Q: What does HSE06 hybrid DFT give for MgCuO2 (Cmme) (uniaxial strain ε = -1.5% along [010]) (remark: without LO-TO splitting)?
A: The highest optical phonon frequency at Γ is 590 cm^-1.

Q: What does r2SCAN meta-GGA give for monoclinic CaGe2O5 (remark: without LO-TO splitting)?
A: The highest optical phonon frequency at Γ is 876 cm^-1.

Task: estimate the r2SCAN meta-GGA result for Sr2PtSe (P4/mmm) (remark: without LO-TO splitting).
Answer: highest optical phonon frequency at Γ 155 cm^-1

Task: estimate the HSE06 hybrid DFT result for AgBiOTe (Cmme) (under an applied pressure of 1.5 GPa) (remark: without LO-TO splitting).
Answer: highest optical phonon frequency at Γ 398 cm^-1

Q: What does r2SCAN+D3(BJ) give for Pt5S3Se5Te2 (P3m1) (under an applied pressure of 8 GPa) (remark: without LO-TO splitting)?
A: The highest optical phonon frequency at Γ is 324 cm^-1.

Task: estimate the DFT (PBEsol) result for Zr6C5 (C2/m) (remark: without LO-TO splitting).
Answer: highest optical phonon frequency at Γ 639 cm^-1

Q: What does MACE-MPA-0 (machine-learned potential) give for Ir2PdGa3 (P4/mmm) (shear strain of +4.5% between the [100] and [001] directions) (remark: without LO-TO splitting)?
A: The highest optical phonon frequency at Γ is 213 cm^-1.

Task: estimate the r2SCAN meta-GGA result for CuMn2InS4 (I-42m) (keeping the CuMn2InSe4 lattice) (remark: without LO-TO splitting).
Answer: highest optical phonon frequency at Γ 262 cm^-1

Q: What does DFT (PBEsol) give for AlNbO4 (Pnc2) (+2.4% uniaxial strain along [100]) (remark: without LO-TO splitting)?
A: The highest optical phonon frequency at Γ is 856 cm^-1.

Task: estimate the HISS result for Fe3Si (Fm-3m) (-2.4% uniaxial deformation along [001], cell otherwise fixed) (remark: doubtful; without LO-TO splitting).
Answer: highest optical phonon frequency at Γ 349 cm^-1

Q: What does DFT (PBEsol) give for KAsTe2 (R3m) (remark: without LO-TO splitting)?
A: The highest optical phonon frequency at Γ is 186 cm^-1.

Experiment gives unstrained AlSb (F-43m) a highest zone-centre phonon of 319 cm⁻¹ (infrared reststrahlen reflectivity).
Task: estimate the DFT (PBEsol) result for AlSb (P42/mnm) (on the lattice of GaSb) (remark: without LO-TO splitting).
Answer: highest optical phonon frequency at Γ 335 cm^-1

Q: What does r2SCAN meta-GGA give for ordered Hg0.4Zn0.6S (R3m) (uniaxial strain ε = -1% along [11-20]) (remark: without LO-TO splitting)?
A: The highest optical phonon frequency at Γ is 339 cm^-1.

Q: What does HSE06+D3 give for BClBrI (P21/m) (remark: without LO-TO splitting)?
A: The highest optical phonon frequency at Γ is 904 cm^-1.

Q: What does DFT (PBEsol) give for SrAg2GeSi (I4mm) (remark: without LO-TO splitting)?
A: The highest optical phonon frequency at Γ is 328 cm^-1.

Q: What does r2SCAN meta-GGA give for VCrC (P3m1) (remark: doubtful: the cells may be in different spin or electronic states, so their differences needn't come from the stated change; without LO-TO splitting)?
A: The highest optical phonon frequency at Γ is 697 cm^-1.

Task: estimate the DFT (PBEsol) result for LaPdAl4Ge2 (R-3m) (remark: without LO-TO splitting).
Answer: highest optical phonon frequency at Γ 295 cm^-1

Q: What does DFT (PBEsol) give for CsPbBiBr6 (P312) (remark: without LO-TO splitting)?
A: The highest optical phonon frequency at Γ is 148 cm^-1.

In the lab, unstrained BP (zinc blende, F-43m) shows a highest zone-centre phonon of 794 cm⁻¹ (300 K, Raman scattering).
Task: estimate the DFT-LDA result for wurtzite BP (P63mc) (-3.6% uniaxial strain along [0001]) (remark: without LO-TO splitting).
Answer: highest optical phonon frequency at Γ 858 cm^-1

Task: estimate the PET-MAD-S 1.6 (machine-learned potential) result for Ca4AsS2Cl (I4/mmm) (remark: without LO-TO splitting).
Answer: highest optical phonon frequency at Γ 233 cm^-1

Task: estimate the PET-OMat-S (machine-learned potential) result for ScIn2N3 (Immm) (remark: without LO-TO splitting).
Answer: highest optical phonon frequency at Γ 496 cm^-1

Task: estimate the HISS result for δ-Al3Ni2 (uniaxial strain ε = -3% along [11-20]) (remark: without LO-TO splitting).
Answer: highest optical phonon frequency at Γ 400 cm^-1

Task: estimate the MACE-MPA-0 (machine-learned potential) result for CoNi3Cu2 (P2/m) (remark: without LO-TO splitting).
Answer: highest optical phonon frequency at Γ 257 cm^-1

Task: estimate the rigid-ion Morse (force field) result for Sr2CoO3 (Immm) (remark: doubtful: it relaxed to a cell whose proportions differ from the given one's by over 8%; without LO-TO splitting).
Answer: highest optical phonon frequency at Γ 551 cm^-1

Q: What does PET-MAD-S 1.6 (machine-learned potential) give for KRbH2F4 (I422) (remark: without LO-TO splitting)?
A: The highest optical phonon frequency at Γ is 1509 cm^-1.

Task: estimate the r2SCAN meta-GGA result for In2PbBr2I2 (C2/m) (remark: without LO-TO splitting).
Answer: highest optical phonon frequency at Γ 116 cm^-1

As measured, AlAs (zinc blende, F-43m) has a highest zone-centre phonon of 363 cm⁻¹ (Raman).
Task: estimate the optB88-vdW result for NiAs-type AlAs (remark: without LO-TO splitting).
Answer: highest optical phonon frequency at Γ 370 cm^-1

Q: What does AM05 give for B2 PdAl (Pm-3m) (+3.38% shear strain between [110] and [001]) (remark: without LO-TO splitting)?
A: The highest optical phonon frequency at Γ is 267 cm^-1.

Task: estimate the DFT (PBEsol) result for InAl2BN4 (P-42m) (under an applied pressure of 5 GPa) (remark: without LO-TO splitting).
Answer: highest optical phonon frequency at Γ 749 cm^-1

Q: What does r2SCAN meta-GGA give for In2Ga3P3As2 (R3m) (+0.5% isotropic strain within the (11-20) plane) (remark: without LO-TO splitting)?
A: The highest optical phonon frequency at Γ is 365 cm^-1.

Q: What does HSEsol give for D019 WCo3 (remark: doubtful; without LO-TO splitting)?
A: The highest optical phonon frequency at Γ is 337 cm^-1.

Q: What does r2SCAN meta-GGA give for Ti2Si5C7 (R3m) (remark: without LO-TO splitting)?
A: The highest optical phonon frequency at Γ is 905 cm^-1.